Computed values

According to DFT (r2SCAN), the Mn-Pt-Ga compound MnPtGa (#216) has a cell volume per atom of 18 Å³ per atom. In the lab, MnPtGa (P63/mmc) shows a volume of 15.08 Å³/atom (diffraction).

According to DFT (r2SCAN), the copper mercury titanium telluride Cu₂HgTiTe₄ (#111) has a calculated density of 6.30 g cm⁻³, an energy relative to competing phases of -14 meV/atom and an energy of cohesion of 3.18 eV/atom.

According to DFT (r2SCAN), the chromium telluride CrTe (#225) has a largest site-resolved magnetic moment of 3.86 μ_B, a magnetization of 0.99 T, an absolute value of the spin polarization at EF of 100 % and an energy of the lowest non-ferromagnetic order relative to the ferromagnetic state of 46 meV per magnetic atom. Measurements on CrTe (NiAs type, P63/mmc) find an ordered moment of 2.45 μB (for Cr). Measurements on CrTe (rock salt, Fm-3m) find a saturation magnetisation of 0.0151 T (along [111], 300 K, approximate, 50 nm film on MgO(111), SQUID magnetometry).

According to DFT (PBEsol), the Ta-Ga-Al compound TaGaAl₂ (#139) has a calculated density of 8.14 g cm⁻³, an energy relative to competing phases of -17 meV/atom and a DOS at EF of 0.15 per eV per atom.